DFT results

| crystal | symmetry | system | method | remark | result | measured |
|---|---|---|---|---|---|---|
| VFeSb | P6<sub>3</sub>/mmc | - | LDA | doubtful | total magnetic moment per atom 0.00 μ_B/atom | - |
| barium trisulfide | Aea2 | under uniaxial strain of +2.4% in the [010] direction | DD-PBE0+SOC | - | calculated E<sub>g</sub> 2.66 eV | BaS3 (P-421m): band gap = 2.6 eV (film, 295 K, optical transmission) |
| AgCu<sub>2</sub>Al | P4/mmm | - | PBEsol | - | direction-averaged resistivity scaling figure of merit (ρ<sub>0λ</sub>) 7.685 10⁻¹⁶ Ω m²; resistivity–mean free path product in the basal plane 7.887 10⁻¹⁶ Ω m²; ρλ along the c-axis 7.312 10⁻¹⁶ Ω m²; isotropic Poisson ratio (VRH) 0.366; aggregate compressional wave velocity V<sub>P</sub> 4.903 km s⁻¹; S-wave velocity of the polycrystalline material 2.256 km s⁻¹ | - |
| AgCdPO4 | I-4 | - | r²SCAN | - | E<sub>form</sub> -1.69 eV/atom | - |
| NaCu<sub>3</sub>SSe | P3m1 | - | HSE06 | - | m<sub>e</sub>* 0.37 m_e | - |
| NbAg<sub>4</sub> | I4/m | ε<sub>biax</sub> = -3% in the (001) plane | HISS | - | calculated E<sub>g</sub> 0.00 eV | - |
| BeCdSn<sub>2</sub>SbAs<sub>3</sub> | Cm | - | r²SCAN | - | minimum distance from Sb to its nearest neighbors 2.450 angstrom; maximum first-shell Sb–neighbour separation r<sub>max</sub> 2.450 angstrom | - |
| CaAgSb | P63mc | - | PBEsol | - | lattice parameter a 4.692 angstrom; unit-cell parameter c 7.546 angstrom; volumetric mass density 6.225 g/cm^3; mean nearest-neighbour distance 2.892 angstrom | - |